Computed values

* hexagonal TiSiC2 (P6_3mc): PBEsol (remark: without LO-TO splitting) highest Γ-point phonon frequency 793 cm⁻¹
* tetragonal Al4NiCo5Mo2 (I4/mmm): EAM (force field) (remark: doubtful: it relaxed to a cell whose proportions differ from the given one's by over 8%) shear sound speed (polycrystalline) 2.280 km/s, Debye temperature from elastic constants 318.6 K
* In3AlN3Sb (R3m): MACE-MPA-0 (machine-learned potential) formation enthalpy -0.09 eV/atom
* tetragonal CrV5 (P4/mmm): HSE06 formation enthalpy 0.14 eV/atom
* monoclinic Zn2CaPBr3 (Pm): GLLB-SC theoretical bandgap energy 3.21 eV
* trigonal Al2In4P3Sb3 (P3m1), ε_[11-20] = -1.6%, uniaxial: MACE-MPA-0 (machine-learned potential) strain energy per atom 1.474 meV atom⁻¹, uniaxial normal stress (compression negative) -1.012 GPa
* rhombohedral Ge7Si5C2 (R3m): SevenNet-l3i5 (machine-learned potential) minimum optical phonon frequency ω_min at the Γ point (imaginary modes negative) 36.86 cm⁻¹
* CdI2-type VI2, ε_[1-100] = -1.5%, uniaxial: rVV10 minimum optical phonon frequency ω_min at the Γ point (imaginary modes negative) 87.69 cm⁻¹
* Ga3N2As (P3m1), +1% biaxial strain in the (10-10) plane: r2SCAN lattice parameter c 17.33 angstrom, calculated density 5.814 g cm⁻³, mean nearest-neighbour distance 2.055 angstrom, min. As–1NN distance 2.306 angstrom, longest As–X distance (X = first-shell neighbor) 2.497 angstrom, strain perpendicular to the (10-10) plane -0.684 %
* D019 WCo3 (P63/mmc), -1.5% biaxial strain in the (10-10) plane: EAM (force field) volume per atom 12.3 Å³ per atom [observed: unstrained WCo3 (P63/mmc): volume 11.69 Å³/atom (diffraction)]
* monoclinic Al8C2S7O (Cm): r2SCAN theoretical bandgap energy 2.54 eV
* AuGeAs2 (C2/m), +1% biaxial strain in the (100) plane: PBEsol (remark: without LO-TO splitting) highest Γ-point phonon frequency 226 cm⁻¹
* monoclinic GaAl2InP2Sb2 (Pm): HISS electron effective mass 0.19 m_0
* tetragonal NiMoSi2 (P4/nmm): HSE06 (remark: doubtful: it includes the strain energy of another functional's geometry) formation enthalpy -0.54 eV/atom
* monoclinic Zn2Si2PAs3 (C2), biaxially strained by +3% in the (001) plane, cell otherwise fixed: PBEsol theoretical bandgap energy 0.93 eV
* rhombohedral GaIn3YN5 (R3m), using the ScIn3GaN5 cell parameters: DD-r²SCANH theoretical bandgap energy 1.60 eV